At the r²SCAN level, Hf2CSe (P63/mmc) shows a computed bandgap of 0.00 eV. At the evGW@r2SCAN level, rhombohedral SbN<sub>9</sub> (R-3, #148) (pressurized to 8 GPa) shows a computed bandgap of 3.94 eV. At the HSE level, rhombohedral Ba<sub>2</sub>NiHg (R3m, #160) (in the Ba<sub>2</sub>NiZn lattice) shows a computed bandgap of 0.00 eV. Measurements on unstrained TaB (Cmcm) find a band gap of 0 eV (a metal, no gap). According to HSE03, TaB (Cmcm) (+4.5% shear strain between [100] and [010]) has a computed bandgap of 0.00 eV. At the GGA-PBEsol level, Au2HPS4 (P1) (+2% biaxial strain in the (001) plane) shows a computed bandgap of 1.68 eV. According to HSE, tetragonal BeZnS<sub>2</sub> (I-42d, #122) has a computed bandgap of 4.16 eV. According to rVV10, trigonal ordered MoS<sub>0.5</sub>Te<sub>1.5</sub> (P-3m1, #164) (biaxially strained by -3% in the (0001) plane, cell otherwise fixed) has a computed bandgap of 0.00 eV. At the HSE level, hexagonal Zr<sub>4</sub>O<sub>2</sub>SbS (P-6m2, #187) shows a computed bandgap of 0.00 eV. Measurements on unstrained SiO2 (hexagonal, P3121) find a band gap of 8.9 eV (direct). According to HSE, orthorhombic tridymite (SiO<sub>2</sub>) (C222<sub>1</sub>, #20) ((100) plane strained biaxially by +2%) has a computed bandgap of 7.21 eV. Measurements on unstrained AgTlSe2 (phase not stated) find a band gap of 0.72 eV. According to HSE, rhombohedral AgTlSe<sub>2</sub> (R-3m, #166) (biaxially strained by +2.4% in the (11-20) plane, cell otherwise fixed) (remark: doubtful: the cells may differ in a second way, such as a distortion that only some of them made, so their differences needn't come from the stated change) has a computed bandgap of 0.00 eV. At the HSEsol level, Sc4SnN2S (P-6m2) shows a computed bandgap of 0.00 eV. At the HSE level, γ-TiCu (P4/nmm) (+3% biaxial strain in the (110) plane, other dimensions held) shows a computed bandgap of 0.00 eV. According to r2SCAN+SOC, monoclinic Pb<sub>3</sub>SiCl<sub>2</sub> (C2/m, #12) has a computed bandgap of 0.00 eV. At the HISS level, hexagonal Zr<sub>2</sub>CAs (P6<sub>3</sub>/mmc, #194) (in the Ti<sub>2</sub>CAs lattice) shows a computed bandgap of 0.00 eV. According to TASK, monoclinic Ba<sub>2</sub>Sr<sub>2</sub>AsSe<sub>2</sub>I (P2/m, #10) has a computed bandgap of 1.62 eV. At the LDA+SOC level, BaSrPt2Ga2 (P-3m1) shows a computed bandgap of 0.00 eV. When CdZn3O4 (alloy, P63mc) is measured, the band gap is 2.46 eV (film, near-band-edge luminescence). At the HSEsol level, CdZn3O4 (R3m) shows a computed bandgap of 1.54 eV. At the GW (G0W0 from HSE06) level, tetragonal ordered Zn<sub>2</sub>AsI<sub>0.5</sub>Br<sub>0.5</sub> (I-4, #82) shows a computed bandgap of 2.58 eV. According to HISS, CdZn2Se3 (P3m1) has a computed bandgap of 2.27 eV. At the HSE level, Ag5In (P-6m2) shows a computed bandgap of 0.00 eV. At the HSE level, Ga4Sb3P (P-43m) shows a computed bandgap of 0.56 eV. At the BEEF-vdW level, monoclinic La<sub>2</sub>Rh<sub>2</sub>Ag (P2/m, #10) ((001) plane strained biaxially by +2.4%) shows a computed bandgap of 0.00 eV. At the LDA level, tetragonal BeCdO<sub>2</sub> (I-42d, #122) shows a computed bandgap of 1.37 eV. According to HSEsol, cubic Ba<sub>6</sub>ZrO<sub>8</sub> (Fm-3m, #225) has a computed bandgap of 3.96 eV. According to LDA, ScAlGa (I4/mmm) has a computed bandgap of 0.00 eV. At the HISS level, rhombohedral CsBiIn<sub>2</sub>Br<sub>6</sub> (R3, #146) shows a computed bandgap of 3.24 eV. At the r2SCAN+rVV10 level, Ge4F4IBr3 (Cm) shows a computed bandgap of 2.89 eV. According to r²SCAN, rhombohedral In<sub>7</sub>P<sub>2</sub>As<sub>3</sub>Sb<sub>2</sub> (R3m, #160) has a computed bandgap of 0.00 eV. According to optB88-vdW, orthorhombic La<sub>2</sub>Co<sub>2</sub>NiPtAs<sub>4</sub> (C222, #21) has a computed bandgap of 0.00 eV. According to LDA, orthorhombic KLi<sub>2</sub>F<sub>3</sub> (Immm, #71) ((010) plane strained biaxially by -1.6%) has a computed bandgap of 7.01 eV. According to SCAN, tetragonal ordered ZnS<sub>0.5</sub>Se<sub>0.5</sub> (P-4m2, #115) (pressurized to 4.5 GPa) has a computed bandgap of 2.40 eV. According to HISS, pirquitasite (Ag<sub>2</sub>ZnSnS<sub>4</sub>) (I-4, #82) has a computed bandgap of 2.30 eV.